| Formula | Symmetry | System | Method | Remark | Result | lab value |
|---|---|---|---|---|---|---|
| Sc3InO | Pm-3m | - | BEEF-vdW | - | volume 17.8 Å³ per atom | - |
| YNbN2 | P63/mmc | +3% biaxial strain in the (0001) plane | HISS | without LO-TO splitting | top optical phonon 698 cm⁻¹ | - |
| B3P2Sb | Imm2 | under 4 GPa | DFT (r2SCAN) | - | lowest optical phonon at the zone centre (negative if imaginary) 183.9 cm⁻¹; mean lattice thermal conductivity at 300 K 163.8 W/(m K); mean lattice thermal conductivity at 300 K with a single isotope of each element 183.8 W/(m K) | - |
| Cd5Cu | P4/mmm | on the lattice of Au5Cu | DFT (PBEsol) | - | lowest optical phonon at the zone centre (negative if imaginary) 54.46 cm⁻¹ | - |
| WZnAl2 | Fmmm | - | DFT (PBEsol) | doubtful: it relaxed to a cell whose proportions differ from the given one's by over 8% | volume 14.5 Å³ per atom | - |
| Sr3Ga3Ge2SbO14 | P321 | - | DD-RSH-CAM | - | calculated smallest direct gap 7.262 eV | - |
| YAu2Si2 | I4/mmm | - | DFT (PBEsol) | - | elastic constant C33 206.5 GPa; elastic constant C44 64.63 GPa; Poisson's ratio (Hill average) 0.333; longitudinal speed of sound in a polycrystal 4.443 km/s; transverse speed of sound in a polycrystal 2.223 km/s; elastic Debye temperature 283.4 K | - |
| In2O3 (indium oxide) | P6_3/mmc | under 4 GPa | hybrid DFT (HSE06) | - | lowest optical phonon at the zone centre (negative if imaginary) 69.92 cm⁻¹ | - |
| GaN (gallium nitride) | - | under biaxial strain of +1% in the (10-10) plane | GFN1-xTB (tight binding) | without LO-TO splitting | top optical phonon 449 cm⁻¹ | unstrained GaN (P63mc): highest zone-centre phonon = 692 cm⁻¹ (300 K, inelastic x-ray scattering) |
| W3NbC4 | P-6m2 | - | hybrid DFT (HSE06) | - | calculated band gap 0.00 eV | - |
| Al2SeSCl2 | P-1 | - | PET-OMAD-S+D3(BJ) (machine-learned potential) | doubtful: it relaxed to a cell whose proportions differ from the given one's by over 8% | energy of formation -1.23 eV per atom | - |
| Ag2SiS3 | Cmc2_1 | - | DFT (PBEsol) | - | energy of formation -0.39 eV per atom | - |
| Ca3Ta2O8 | C2/m | - | DFT (r2SCAN) | - | static permittivity 16.0 | - |
| InGa3As4 | Pmm2 | +0.5% biaxial strain in the (010) plane | AM05 | doubtful: the gap is so narrow that the bands may be crossed or inverted | calculated smallest direct gap 0.032 eV | In0.25Ga0.75As (alloy, F-43m): band gap = 1.18 eV (film, strained on GaAs, optical measurement) |
| YCu4Zn2 | I4/mmm | +2.25% equibiaxial strain in (001), other strain components zero | DFT (PBEsol) | without LO-TO splitting | top optical phonon 267 cm⁻¹ | - |
| LaCu2P2 | I4/mmm | - | HSEsol | - | density of states within about 0.2 eV of the Fermi level 0.258 states/eV per atom | - |
| Cu3Ni3Sn2 | Fmmm | under biaxial strain of -3% in the (100) plane | hybrid DFT (HSE06) | - | calculated band gap 0.00 eV | - |
| Cs2La2SSe3 | P3m1 | under biaxial strain of +1.5% in the (0001) plane | rMS-RPBEl | - | volume 37.5 Å³ per atom | - |
| Hf2Zr4Ni3Ru3 | I4/mmm | - | DFT (LDA) | doubtful: it includes the strain energy of another functional's geometry | energy of mixing from HfZr2Ru3 and HfZr2Ni3 in the P4/mmm structure 45.48 meV/atom | - |
| RuRh3Au4 | C222 | - | DFT (r2SCAN) | - | volume 15.5 Å³ per atom | - |
| MnFe2In | Fm-3m | - | DFT (PBEsol) | not the ground state; doubtful: the cells may be in different spin or electronic states, so their differences needn't come from the stated change | lowest optical phonon at the zone centre (negative if imaginary) 144.6 cm⁻¹ | - |
| In3AlP3Sb | R3m | on the lattice of In3AlAs3Sb | DFT (PBEsol) | without LO-TO splitting | top optical phonon 308 cm⁻¹ | - |
| GeSi2 | Imma | under biaxial strain of -2% in the (001) plane | DFT (PBEsol) | - | volume 20.3 Å³ per atom | - |
| Mg3HgIr2Cu6 | R3m | - | BEEF-vdW | - | energy of formation -0.10 eV per atom | - |
| LiCa2NSe | P4/mmm | at the lattice parameters of LiCa2NTe | hybrid DFT (HSE06) | - | calculated smallest direct gap 1.888 eV | - |
| Na4H2O2BrCl | Pm | - | SevenNet-0 (machine-learned potential) | - | bulk modulus 22 GPa | - |
| GaBiO4 | Cmmm | strained +6.75% in shear between [100] and [001] | HISS | - | calculated smallest direct gap 2.409 eV; energy relative to the unstrained cell 12.43 meV/atom; shear stress 5.225 GPa | - |
| BaSrCu4O4 | I-4m2 | - | DFT (PBEsol) | - | bulk modulus 80 GPa | - |
| Ba2MgCu | R3m | - | MACE-MPA-0 (machine-learned potential) | - | bulk modulus 10 GPa | - |
| Hf3Rh | Fm-3m | on the lattice of Nb3Rh | DFT (r2SCAN) | - | lowest optical phonon at the zone centre (negative if imaginary) 139.6 cm⁻¹; electron-phonon coupling constant λ 0.854; electrons' mean free path at 300 K 2.847 nm | - |
| LuAuO2 | R-3m | - | DFT (r2SCAN) | - | volume 15.7 Å³ per atom | - |
| MoIr | P4/mmm | at the lattice parameters of VIr | r2SCAN-L | - | density of states within about 0.2 eV of the Fermi level 0.454 states/eV per atom; mean Fermi velocity 7.829 10⁵ m/s | - |